Simulation summary

ordered In0.25Ga0.75S (space group P3m1) by PBE+D4 -> energy of formation -0.7 eV per atom
ordered W0.5Mo0.5Sb (space group P-6m2), (10-10) in-plane biaxial strain of +1.6%, no out-of-plane cell relaxation by DFT (PBE) -> density of states within about 0.2 eV of the Fermi level 0.551 states/eV per atom, mean Fermi velocity 4.775 10⁵ m/s, energy relative to the unstrained cell 11.22 meV/atom, mean in-plane stress, positive in tension 5.490 GPa
zinc-blende SiGe (space group F-43m) by SCAN -> volume 21 Å³ per atom
beta-Li3VO4, (001) biaxial strain, ε = +0.75% by DFT (PBEsol) -> lowest optical phonon at the zone centre (negative if imaginary) 142.2 cm⁻¹, mean electronic relative permittivity 3.241, long-wavelength refractive index (mean over directions) 1.800
SrHfO3 (space group R3m) by AM05 -> volume 14 Å³ per atom
rock-salt TiN (space group Fm-3m), +0.75% uniaxial strain along [111] by PET-MAD-S 1.6 (machine-learned potential) -> energy relative to the unstrained cell 0.484 meV/atom, uniaxial stress, positive in tension 2.241 GPa
hcp Rh (space group P63/mmc) by BLYP -> volume 15 Å³ per atom [expt.: Rh (Fm-3m): volume 13.75 Å³/atom (diffraction)]
ordered Hg0.5Zn0.5Te (space group R3m), (0001) biaxial strain, ε = +2% by PET-OMAD-S (machine-learned potential) -> volume 32 Å³ per atom
anti-CdI2-type Ti2O (space group P-3m1), +0.5% biaxial strain in the (0001) plane by PET-MAD-S 1.6 (machine-learned potential) -> volume 12 Å³ per atom
ordered Cd0.75Zn0.25S0.5Se0.5 (space group Pm), (001) biaxial strain, ε = +1.2% by Stillinger-Weber (force field) -> energy relative to the unstrained cell 2.913 meV/atom, mean in-plane stress, positive in tension 1.535 GPa
AuIn3 (space group Immm) by DFT (PBEsol) -> volume 24 Å³ per atom
KPb2PCl2 (space group P-6m2) by DFT (PBE) -> hole mass (harmonic mean over directions) 0.621 m_e, shear modulus (Hill average) 14.00 GPa, Young's modulus (Hill average) 36.40 GPa, elastic constant C11 45.45 GPa, elastic constant C12 23.14 GPa
InGa2Sb3 (space group Imm2), (001) biaxial strain, ε = -1% by DFT (PBEsol) -> longest distance from Sb to its first shell of neighbours 2.810 Å, strain normal to the (001) plane 0.966 %
ordered Ge0.3Si0.7 (space group R3m) by DFT-LDA -> hole mass (harmonic mean over directions) 0.176 m_e
CaCd2As2 (space group P-3m1) by DFT-LDA (remark: doubtful: the gap is so narrow that the bands may be crossed or inverted) -> calculated band gap 0.1 eV
AlSb2PTe5 (space group P3m1) by rev-vdW-DF2 -> lattice constant a 4.214 Å, lattice constant c 16.86 Å, density 6.015 g/cm³, mean distance to the nearest neighbour 2.940 Å
Sb2Te3 (space group R-3m), uniaxial strain ∥ [11-20]: +1.5% by PET-OMat-S+D3(BJ) (machine-learned potential) (remark: without LO-TO splitting) -> top optical phonon 158 cm⁻¹ [expt.: unstrained Sb2Te3 (R-3m): highest zone-centre phonon 166.4 cm⁻¹ (Raman)]
beta-TaNO (space group P21/c), +1% uniaxial strain along [100] by DFT (PBE) -> energy relative to the unstrained cell 1.015 meV/atom, uniaxial stress, positive in tension 3.165 GPa
FeNiB2 (space group Pmn21) by optB88-vdW (remark: doubtful) -> density of states within about 0.2 eV of the Fermi level 0.343 states/eV per atom
Ce3ZrO8 (space group C2/c) by DFT (PBEsol) -> shortest distance from O to its first shell of neighbours 2.088 Å, longest distance from O to its first shell of neighbours 2.758 Å
BC2N (space group Pmm2), (100) biaxial strain, ε = -2.25% by GW (G0W0@PBE) -> calculated band gap 3.1 eV [expt.: unstrained BC2N (phase not stated): band gap 2.0 eV]
NaMn2InTe4 (space group I-42m), uniaxial strain ∥ [110]: +1.5% by r2SCAN meta-GGA -> mean electron mass 0.73 electron masses
HfMo3N4 (space group P-3m1) by PET-MAD-S 1.6 (machine-learned potential) -> elastic constant C44 232.5 GPa
K2AgGaH6 (space group Fm-3m) by MACE-MPA-0 (machine-learned potential) -> energy of formation -0.1 eV per atom